Crystal; Space group; expt.; Theory; Atomic volume [Å^3/atom]
Ga4Te7Cl2; P2/m; -; r²SCAN+rVV10; 30.8
LiSbS2; C2/c; -; r²SCAN+rVV10; 21.0
Pb2(CO3)I2; P21/c; -; r²SCAN+rVV10; 22.0
BiGaCl6; P1; -; r²SCAN+rVV10; 28.4
LiBiO2; Ibam; volume = 14.51 Å³/atom (diffraction); r2SCAN; 14.3
SrCu2Si2; I4/mmm; volume = 17.64 Å³/atom (diffraction); r²SCAN+rVV10; 17.1
Ag2O; I41/amd; Ag2O (Pn-3m): volume = 17.98 Å³/atom (diffraction); r2SCAN; 15.1
Li2CN2; P63/mmc; Li2CN2 (I4/mmm): volume = 11.78 Å³/atom (diffraction); r2SCAN; 10.6